Computed values

HSE06+D3 run on PbGeO3 (space group R-3) finished: enthalpy of formation = -1.54 eV/atom
r²SCAN run on ordered Cs₀.₅Li₁.₅Te (space group C2/m) finished: enthalpy of formation = -1.21 eV/atom
r²SCAN run on V₃Ni₇ (space group C2/m) finished: enthalpy of formation = -0.22 eV/atom
r²SCAN run on AgZn₂InS₄ (space group I4̄) finished: enthalpy of formation = -0.77 eV/atom
r²SCAN+rVV10 run on InSn₂S₄ (space group Cmmm) finished: enthalpy of formation = -0.56 eV/atom
r²SCAN run on byströmite (magnesium antimonate) finished: enthalpy of formation = -1.95 eV/atom; vs measured: formation enthalpy -1743 kJ/mol (bystromite (tetragonal), powder, 298.15 K, high-temperature oxide melt solution calorimetry)
r²SCAN run on Cu₂BeGeTe₄ (space group I4̄2m) finished: enthalpy of formation = -0.18 eV/atom
r²SCAN run on GeSi7 (space group P-43m) finished: enthalpy of formation = 0.00 eV/atom
r²SCAN run on Gd5Y3O12 (space group I212121) finished: enthalpy of formation = -3.78 eV/atom
r²SCAN run on rocksalt hafnium nitride (space group Fm3̄m) finished: enthalpy of formation = -1.92 eV/atom; vs measured: formation enthalpy -88.2 kcal/mol (B1, 298 K)
HSE06 run on Cu₂HgSnSe₃S (space group Cm) finished: enthalpy of formation = -0.40 eV/atom
r²SCAN run on BiCo₂O₆ (space group P3̄1m) finished: enthalpy of formation = -1.10 eV/atom
r²SCAN+U run on Ba2Sr6MnTi7O24 (space group Cmm2) finished: enthalpy of formation = -3.33 eV/atom
r²SCAN run on NbMo₄ (space group R3̄m) finished: enthalpy of formation = -0.07 eV/atom
r²SCAN run on spinel CuRh₂S₄ finished: enthalpy of formation = -0.58 eV/atom
PBEsol run on Pt3In7 (space group Im-3m) finished: enthalpy of formation = -0.45 eV/atom
r²SCAN run on PbSnTe₂ (space group R3̄m) finished: enthalpy of formation = -0.38 eV/atom
r²SCANh run on BaLu₂O₄ (space group Pnma) finished: enthalpy of formation = -3.59 eV/atom
r²SCAN run on Ca₉In₃O₂ (space group P3̄m1) finished: enthalpy of formation = -1.22 eV/atom
PBEsol run on Nb4AlC2 (space group P63/mmc) finished: enthalpy of formation = -0.57 eV/atom
r²SCAN run on CaLa₂Ru₆P₆ (space group Immm) finished: enthalpy of formation = -1.11 eV/atom
r²SCAN+rVV10 run on lutetium carbodiimide (space group R32) finished: enthalpy of formation = -0.89 eV/atom
r²SCAN run on CaZr₄O₉ (space group C2/m) finished: enthalpy of formation = -3.59 eV/atom
r²SCAN run on Tb5Mg24 (space group I-43m) finished: enthalpy of formation = -0.06 eV/atom